{"compound": "Mg3Cd3Se4Te2", "space_group": "P3m1", "system": "P incorporated on the Se sublattice (site 1 of 4), on 1 of 16 sublattice sites", "method": "r2SCAN meta-GGA", "remark": "doubtful: the moment doesn't fit the electron count, so bands are partly filled on this k-mesh", "total magnetization of the cell [Bohr magnetons]": 0.555, "maximum local spin moment [Bohr magnetons]": 0.066}
{"compound": "Cu2NiAl3", "space_group": "P4/mmm", "method": "DFT (PBEsol)", "calculated E_g [eV]": 0.00}
{"compound": "Mg3VRh4", "space_group": "P4/mmm", "system": "(110) face, film thickness 8.6 Å", "method": "DFT (PBEsol)", "workfunction [eV]": 4.46}
{"compound": "pyrophyllite dehydroxylate (Al2Si4O11)", "system": "two-dimensional structure, 2-layer stack", "method": "MACE-MPA-0+D3(BJ) (machine-learned potential)", "cleavage energy [J/m²]": 0.23}
{"compound": "tetragonal double perovskite Sr2ZnWO6", "system": "(100) face, film thickness 11.1 Å", "method": "r2SCAN meta-GGA", "EA [eV]": 3.05}
{"compound": "TiPtPdAu", "space_group": "I-4m2", "system": "(100) surface, 5.9 Å film", "method": "HSE06 hybrid DFT", "workfunction [eV]": 4.70}
{"compound": "Na4NpO5", "space_group": "I4/m", "method": "HISS", "calculated E_g [eV]": 5.13}
{"compound": "KAuC2", "space_group": "P4/mmm", "system": "(110) surface, 12.0 Å film", "method": "BEEF-vdW", "ionisation energy [eV]": 5.18}
{"compound": "BaPd2P2", "space_group": "Cmme", "system": "Pt incorporated on the Pd sublattice (4-fold site), on 1 of 12 sublattice sites", "method": "DFT (PBEsol)", "substitution energy [eV]": 0.02}
{"compound": "Y5Sc3", "space_group": "P4mm", "system": "neutral vacancy on the Sc sublattice (next to 4 Sc and 8 Y), supercell of 32 atoms", "method": "HSE06 hybrid DFT", "density of states within about 0.4 eV of the Fermi energy [states/eV per atom]": 1.442}
{"compound": "TiCoAl", "space_group": "P63/mmc", "system": "Ga substituting for Al (site 1 of 2), 1 in 12", "method": "r2SCAN+rVV10", "remark": "doubtful: the average over energy may be far from the value at the Fermi level itself, and can even change the other way", "density of states within about 0.4 eV of the Fermi energy [states/eV per atom]": 0.334}
{"compound": "Hf6TiN7", "space_group": "R-3m", "system": "Zr substituting for Hf (site 1 of 3), 16.7% Zr", "method": "r2SCAN meta-GGA", "lattice parameter along the a axis [Å]": 3.182, "average nearest-neighbor distance at the 6-coordinate dopant site [Å]": 2.285, "atomic volume change ΔΩ/Ω_0 [%]": 0.532}
{"compound": "BiSbSe2Te", "space_group": "P-1", "system": "I incorporated on the Se sublattice (next to 2 Bi and 1 Sb), on 1 of 12 sublattice sites", "method": "MS-PBEl", "remark": "doubtful: it includes the strain energy of another functional's geometry", "substitution energy [eV]": 0.44}
{"compound": "delafossite CuGaO2", "system": "P incorporated on the Ga sublattice, with 14.3% phosphorus", "method": "r2SCAN meta-GGA", "median optical transition energy [eV]": 5.381}
{"compound": "Mn2TiS4", "space_group": "C2/m", "system": "(010) face, film thickness 4.9 Å", "method": "HSE06 hybrid DFT", "remark": "doubtful: it includes the strain energy of another functional's geometry", "surface energy per unit area [J/m²]": 0.75}
{"compound": "TiNiAl2", "space_group": "P4/mmm", "system": "(110) face, film thickness 4.0 Å", "method": "MS1", "net spin moment [μB/atom]": 0.23}
{"compound": "ScTaFe4", "space_group": "F-43m", "method": "SOGGA", "density of states within about 0.4 eV of the Fermi energy [states/eV per atom]": 0.877, "spin polarization P close to the Fermi level [%]": -6.28, "maximum local spin moment [Bohr magnetons]": 1.884, "experiment": "ScTaFe4 (alloy, P63/mmc): ordered moment = 0.38 μB (for Fe, 1.5 K, neutron powder diffraction)"}
{"compound": "Pb5STe4", "space_group": "Immm", "method": "BLYP", "formation energy per atom [eV per atom]": -0.50}
{"compound": "Pt3Al", "space_group": "I4/mcm", "system": "Pb incorporated on the Al sublattice, on 1 of 8 sublattice sites", "method": "DFT (PBEsol)", "density of states within about 0.4 eV of the Fermi energy [states/eV per atom]": 0.544}
{"compound": "Pd4NiIn5", "space_group": "P4/mmm", "system": "(110) surface, 9.0 Å film", "method": "r2SCAN meta-GGA", "mean nearest-neighbor separation [Å]": 2.726, "film thickness measured between the outermost atomic centers [Å]": 7.170, "shortest nearest-neighbor distance [Å]": 2.569}
{"compound": "InVO4", "system": "(001) thin film, around 7 angstroms thick, outermost oxygen swapped out for sulfur", "method": "DFT (PBEsol)", "net spin moment [μB/atom]": 0.11}
{"compound": "Nb8Au", "space_group": "I4/mmm", "method": "MACE-MPA-0 (machine-learned potential)", "formation energy per atom [eV per atom]": -0.04}
{"compound": "CaInClBr2", "space_group": "Cmcm", "system": "(110) surface, 12.2 Å film", "method": "HSE06 hybrid DFT", "calculated minimum direct energy gap [eV]": 3.777}
{"compound": "TiRuIrSn", "space_group": "I-4m2", "system": "Bi substituting for Sn, 1 in 8", "method": "SevenNet-l3i5 (machine-learned potential)", "substitution energy [eV]": 1.23}